| Compound | Symmetry | System | Functional | Remark | Result | experiment |
|---|---|---|---|---|---|---|
| Ni$_{2}$AgGe | #225 | - | PBEsol | - | min. optical phonon freq. at Γ (imag. as negative) 156.9 cm-1 | - |
| In2Al2SbAs3 | R3m | - | PET-OMat-S (machine-learned potential) | - | C$_{44}$ 22.94 GPa | - |
| LaKO$_{2}$ | #166 | at a pressure of 10 GPa | PBEsol | - | min. optical phonon freq. at Γ (imag. as negative) -120.5 cm-1; average high-frequency dielectric constant 3.729; direction-averaged n(0) 1.931 | - |
| WMo | R-3m | - | r²SCAN | - | E$_{f}$ 0.43 eV/atom | - |
| gray antimony (Sb) | - | - | PBE | - | V/N 31.8 Å^3/atom | volume 30.21 Å³/atom (299 K, diffraction) |
| HfMoCN | P3m1 | - | PBEsol | - | min. optical phonon freq. at Γ (imag. as negative) 144.5 cm-1 | - |
| zinc-blende InP | F-43m | - | PW91 | - | theoretical lowest direct bandgap 0.437 eV | band gap 1.35 eV (cubic (-43m)) |
| rock-salt AgCl | Fm-3m | -0.8% uniaxial strain along [001] | PBE | - | theoretical electronic band gap 0.88 eV | unstrained AgCl (Fm-3m): band gap 3.25 eV (indirect) |
| Li2MnV3O8 | R3m | at 2 GPa | PBE | - | V/N 10.1 Å^3/atom | - |
| Sr$_{2}$CuO$_{3}$ | #71 | using the Ca$_{2}$CuO$_{3}$ cell parameters | PBEsol | - | electronic DOS in a window of about ±0.2 eV centered on the Fermi energy 0.106 states/eV per atom | - |
| Co2RuSi | Fm-3m | - | PBE | doubtful | E$_{f}$ -0.02 eV/atom | - |
| KCuAs | #194 | - | SevenNet-l3i5 (machine-learned potential) | - | min. optical phonon freq. at Γ (imag. as negative) 38.44 cm-1 | - |
| α-MoB$_{2}$ | #191 | - | LAK | - | theoretical electronic band gap 0.00 eV | band gap 0 eV (hexagonal, metallic, no gap) |
| hcp Ag | - | - | PBE | doubtful | min. optical phonon freq. at Γ (imag. as negative) 65.91 cm-1 | - |
| SrHfO$_{3}$ | #127 | ε_[110] = +1.5%, uniaxial | r²SCAN | - | average lateral strain -0.250 % | - |
| ZnGeN2 | P21/c | - | LDA | doubtful: it includes the strain energy of another functional's geometry | ΔE (vs. Pna21 phase) 84.34 meV/atom | - |
| C15 ZrV$_{2}$ | #227 | biaxially strained by +2.4% in the (001) plane | r²SCAN | - | min. optical phonon freq. at Γ (imag. as negative) -53.86 cm-1 | - |
| Heusler VCo$_{2}$Sn | - | - | WC | - | magnetization M 0.75 μB per atom | saturation moment per atom 0.302 μB (L2_1 Heusler) |
| HfSi$_{2}$N$_{4}$ | #122 | - | GFN1-xTB (tight binding) | doubtful: it relaxed to a cell whose proportions differ from the given one's by over 8% | V/N 11.6 Å^3/atom | - |
| fluorite-type CoSi$_{2}$ | - | at a pressure of 2 GPa | PBEsol | - | electronic DOS in a window of about ±0.2 eV centered on the Fermi energy 0.339 states/eV per atom; ⟨v$_{F}$⟩ 7.513 10⁵ m/s | - |
| ZrHf$_{2}$S$_{4}$Se$_{2}$ | #156 | biaxially strained by -0.5% in the (0001) plane | PBE+D3(BJ) | - | lattice parameter along the a axis 3.633 Å; cell length c 17.58 Å; calculated density 6.068 g/cm3; mean nearest-neighbor separation 2.570 Å; d$_{min}$(Hf–first shell) 2.533 Å; longest Hf–X distance (X = first-shell neighbor) 2.667 Å | - |
| Ge$_{3}$Si$_{11}$ | #44 | ε_[100] = +1.5%, uniaxial | Tersoff (force field) | - | energy relative to the unstrained structure 2.039 meV/atom; uniaxial tensile stress (negative in compression) 2.135 GPa | - |
| InAl$_{2}$PAs$_{2}$ | #119 | at a pressure of 2 GPa | PW91 | - | conduction-band effective mass 0.10 m_e | - |
| PdAgCuBi | #156 | using the PdAgCuIn cell parameters | LDA | doubtful | ⟨v$_{F}$⟩ 7.779 10⁵ m/s | - |